Simulation summary

orthorhombic WP, -1% axial strain in the [100] direction | PBE | maximum distance from W to its first-shell neighbors: 2.560 Å | average strain perpendicular to the loading direction: 0.287 %
HgO (space group P3221), -0.75% uniaxial strain along [1-100] | PBE+D3(BJ) | energy difference ΔE with respect to the unstrained lattice: 0.184 meV/atom | longitudinal stress in uniaxial tension (+) or compression (−): -0.278 GPa
Si₃C₂Sn (space group P3m1, trigonal), at a pressure of 2 GPa | LAK | density of states within about 0.2 eV of the Fermi energy: 0.246 states/eV per atom
EuAl₂Si₂ (space group P3̄m1, trigonal) | PBE | a-axis lattice constant: 4.192 Å | unit-cell edge length c: 7.002 Å | ρ_calc: 4.084 g cm⁻³ | mean distance to the closest neighbouring atom: 2.627 Å | shortest Al–neighbor distance in the first coordination shell: 2.522 Å | maximum distance from Al to its first-shell neighbors: 2.586 Å [experimental value: a = 4.18, c = 7.252 Å (295 K, powder X-ray diffraction)]
B1 BaSe, at a pressure of 1 GPa | r2SCAN (remark: without LO-TO splitting) | maximum zone-center phonon frequency (no LO-TO splitting): 114 cm⁻¹ [experimental value: BaSe (Fm-3m) at ambient pressure: highest zone-centre phonon = 100 cm⁻¹ (infrared reflection TO mode)]
GaBSb₂ (space group P3m1, trigonal) | LDA+SOC | density of states within about 0.2 eV of the Fermi energy: 0.131 states/eV per atom
InPS₄ (space group I4̄, tetragonal) | PET-OMAD-S+D3(BJ) (machine-learned potential) | C44: 24.81 GPa | VRH Poisson's ratio: 0.253 | polycrystalline longitudinal sound velocity: 4.063 km s⁻¹ | isotropic aggregate V_S: 2.337 km s⁻¹ | Debye temperature from elastic constants: 275.4 K [experimental value: C44 = 22.8 GPa (Brillouin scattering)]
Pd5B (space group I4/mmm), -1.2% uniaxial strain along [110] | PET-OMAD-S (machine-learned potential) | energy difference ΔE with respect to the unstrained lattice: 1.110 meV/atom | longitudinal stress in uniaxial tension (+) or compression (−): -2.109 GPa